First-principles data

With PBE, we obtain for intermetallic TiNbRu$_2$ in Fm$\bar{3}$m an a-axis length of 6.256 Å.
Calculations on rock-salt cesium bromide in Fm$\bar{3}$m with PBEsol yield an a-axis length of 7.201 Å, a ρ of 3.786 g/cc, an average nearest-neighbor distance of 3.600 Å and a shortest interatomic distance of 3.600 Å. As measured, CsBr (Fm-3m) has a = 7.23 Å (β, rock-salt). As measured, CsBr (phase not stated) has a density of 4.44 g/cm³ (cubic).
Calculations on Sc substituting for Ti in TiSi in Cmmm (1 in 16) with r²SCAN yield an a-axis length of 3.679 Å, a c-axis lattice parameter of 3.817 Å, a mean dopant–neighbour distance over the 12 closest atoms of 2.809 Å and a relative change in volume per atom of 1.147 %.
Calculations on Sn substituting for Si (9-fold site) in TiPdSi2 in P21/m (12.5% Sn) with PBE yield an a-axis length of 4.896 Å, a b-axis lattice constant of 3.705 Å, a c-axis lattice parameter of 6.980 Å, a mean dopant–neighbour distance over the 9 closest atoms of 2.796 Å and a relative change in volume per atom of 4.297 %.
With PBE+D3(BJ), we obtain for a P-for-Te substitution (P$_\text{Te}$) (3-fold site) in pilsenite (Bi$_4$Te$_3$) in R$\bar{3}$m (1 in 12) an a-axis length of 4.391 Å, a c-axis lattice parameter of 41.71 Å, a mean dopant–neighbour distance over the 3 closest atoms of 2.767 Å and a relative change in volume per atom of -1.923 %.
With r²SCAN, we obtain for SnGeSSe in R3m an a-axis length of 3.980 Å and a c-axis lattice parameter of 21.57 Å.
With LDA, we obtain for the titanium iridium platinum silicide Ti$_2$IrPtSi$_4$ in Pm (under +1.5% of biaxial strain in the (100) plane (on the ordered crystal's own axes)) an a-axis length of 4.983 Å, a b-axis lattice constant of 3.988 Å and a c-axis lattice parameter of 5.664 Å.
With PBE+D3(BJ), we obtain for BiSbTe$_3$ in R3m an a-axis length of 4.328 Å, a c-axis lattice parameter of 30.10 Å, a ρ of 7.278 g/cc, an average nearest-neighbor distance of 3.062 Å and a mean interatomic distance between tellurium and its 3 nearest neighbouring atoms of 3.079 Å.
Calculations on vulcanite (copper monotelluride) with PBE+D3(BJ) yield an a-axis length of 3.131 Å, a b-axis lattice constant of 3.998 Å, a c-axis lattice parameter of 6.783 Å, a ρ of 7.476 g/cc, an average nearest-neighbor distance of 2.586 Å and an avg. interlayer spacing of 6.783 Å. Experiment gives CuTe (Pmmn) a = 3.1, b = 4.02, c = 6.86 Å (diffraction, on the paper's own axes) and a density of 7.09 g/cm³ (orthorhombic, 298 K).
Calculations on Ge$_2$SiC in P3m1 with PBEsol yield an a-axis length of 3.495 Å and a c-axis lattice parameter of 12.05 Å.
Calculations on LiB$_2$C$_4$ in Cmmm with PBE yield an a-axis length of 4.575 Å, a b-axis lattice constant of 7.867 Å and a c-axis lattice parameter of 3.701 Å.
Calculations on a Cd-for-Li substitution (Cd$_\text{Li}$) (next to 6 Ag, 2 Li and 4 Sn) in intermetallic Li$_3$Ag$_3$Sn$_2$ in Pmmm (1 in 12) with PBEsol yield an a-axis length of 4.150 Å, a b-axis lattice constant of 4.246 Å, a c-axis lattice parameter of 8.025 Å, a mean dopant–neighbour distance over the 12 closest atoms of 2.964 Å and a relative change in volume per atom of 1.201 %.